With MACE-MPA-0 (machine-learned potential), we obtain for intermetallic LuMnHg₂ (space group P4/mmm) (-1% equibiaxial strain in (100)) a cell volume per atom of 21.1 Å^3/atom. With SevenNet-0 (machine-learned potential), we obtain for Ta₄CN (space group P31m) (-1% equibiaxial strain in (0001)) a cell volume per atom of 13.7 Å^3/atom. With SevenNet-0 (machine-learned potential), we obtain for intermetallic MgAu₃ (space group Pm3̄m) a cell volume per atom of 17.8 Å^3/atom. Experimentally, MgAu3 (Cmcm) has a volume of 16.92 Å³/atom (diffraction). Calculations on the yttrium tantalum oxide YTaO₄ (space group P4̄m2) (at p = 6 GPa) with AM05 yield a cell volume per atom of 11.0 Å^3/atom. When YTaO4 (P2/c) at ambient pressure is measured, the volume is 12.25 Å³/atom (diffraction). With DFT-PBE, we obtain for intermetallic Fe₃Pt₆Ni₂Ag (space group C2/m) (-2.4% equibiaxial strain in (010)) a cell volume per atom of 14.0 Å^3/atom. Calculations on LiSbS₂ (space group P4/mmm) (at p = 4 GPa) with DFT-PBEsol yield a cell volume per atom of 18.5 Å^3/atom. With DFT-PBEsol, we obtain for Ge₆O (space group P3̄1m) (at p = 5 GPa) a cell volume per atom of 16.1 Å^3/atom. Calculations on the barium calcium titanium oxide BaCaTi₂O₆ (space group P4/mmm) with DFT-PBEsol yield a cell volume per atom of 11.9 Å^3/atom. Calculations on Cd₅SeTe₄ (space group R3m) (+0.8% equibiaxial strain in (0001)) with DFT-PBEsol yield a cell volume per atom of 33.3 Å^3/atom. Calculations on Bi2FeAlO6 (space group R3) with DFT-PBE (remark: not the ground state) yield a cell volume per atom of 12.3 Å^3/atom. With DFT-PBEsol, we obtain for ZnSiO₃ (space group C2/m) (uniaxial [010] strain of -0.75%) a cell volume per atom of 9.4 Å^3/atom. When unstrained ZnSiO3 (C2/c) is measured, the volume is 11.05 Å³/atom (diffraction). With DFT-r2SCAN, we obtain for BaMgOS (space group Cmcm) a cell volume per atom of 20.5 Å^3/atom. With LAK, we obtain for intermetallic SrPb₃ (space group Pm3̄m) (-3% equibiaxial strain in (001)) a cell volume per atom of 33.5 Å^3/atom. In experiments on unstrained SrPb3 (P4/mmm), the volume is 30.84 Å³/atom (diffraction). Calculations on CuPt-ordered InGaSb₂ (space group R3m) (at p = 1 GPa) with DFT-PBEsol yield a cell volume per atom of 30.9 Å^3/atom. With DFT-r2SCAN, we obtain for the tungsten molybdenum nitride W₄Mo₃N₇ (space group P6̄m2) (P6̄m2 atomic arrangement with 14% mixed pairs) a cell volume per atom of 10.2 Å^3/atom. With DFT-PBEsol, we obtain for Na₂Mg₂CSe (space group Pmm2) a cell volume per atom of 21.7 Å^3/atom. With PBE+U, we obtain for the strontium lutetium vanadium oxide Sr₂LuV₃O₈ (space group P4mm) a cell volume per atom of 13.0 Å^3/atom. Calculations on Pb4C3Ge (space group P-4m2) (+3% biaxial strain in the (001) plane) with DFT-PBEsol yield a cell volume per atom of 22.0 Å^3/atom. With DFT-PBE, we obtain for Tm2Ho2HfNi15 (space group P4/mmm) a cell volume per atom of 13.7 Å^3/atom. With DFT-PBEsol, we obtain for CoNiGeSi (space group Pm) (uniaxial [100] strain of -1.6%) a cell volume per atom of 12.3 Å^3/atom. Calculations on intermetallic AgAuSn (space group I4/mmm) with MACE-MPA-0 (machine-learned potential) yield a cell volume per atom of 21.2 Å^3/atom. Calculations on the cadmium mercury selenide Cd₃Hg₂Se₅ (space group I4̄m2) with Stillinger-Weber (force field) yield a cell volume per atom of 27.9 Å^3/atom. Calculations on the lead zinc telluride PbZnTe₂ (space group R3̄m) with DFT-PBEsol yield a cell volume per atom of 27.4 Å^3/atom. Calculations on the platinum iridium silicide Pt₃IrSi₄ (space group Cm) (uniaxial [001] strain of -1.5%) with PET-OMat-S (machine-learned potential) yield a cell volume per atom of 15.0 Å^3/atom.